Computed values

compound; space group; case; theory; remark; result; expt.
BaBr₂F₈ (barium tetrafluorobromate); I4̄, tetragonal; (112) face, same orientation, cut at a different position; r2SCAN; may be polar; surface formation energy 0.35 J m-2; -
Na₁₁Sb₃S₁₆; P1, triclinic; -; r2SCAN; -; "ρ_calc 2.49 g/cm^3; formation energy ΔE_cp relative to the most competing phases 36 meV atom⁻¹; E_coh per atom 3.08 eV/atom"; -
BaRh5P3; P4/nmm; -; r2SCAN; -; magnetic moment per atom 0.00 μB/atom; -
YCo₃B₂; P6/mmm, hexagonal; spin-unpolarized; r2SCAN; -; atomic volume 10.7 Å³/atom; YCo3B2 (P6/mmm): volume = 11.01 Å³/atom (diffraction)
La₆(NH₂)₂As₅; C2/m, monoclinic; (001) face; rev-vdW-DF2; -; surface formation energy 0.11 J m-2; -
Heusler Co₂HfSn; Fm3̄m, cubic; -; r2SCAN; -; "ρ_calc 11.45 g/cm^3; formation energy ΔE_cp relative to the most competing phases -59 meV atom⁻¹; E_coh per atom 5.16 eV/atom; DOS at E_F 0.18 per eV per atom"; density = 11.56 g/cm³ (AlCu2Mn type, X-ray density)
HgMnTe₃O₁₂; P2/c, monoclinic; -; r²SCAN+U; -; atomic volume 13.9 Å³/atom; -
Mn2PtB2; Cmmm; -; r2SCAN; -; "ρ_calc 10.15 g/cm^3; formation energy ΔE_cp relative to the most competing phases 26 meV atom⁻¹; E_coh per atom 5.39 eV/atom; DOS at E_F 0.16 per eV per atom"; -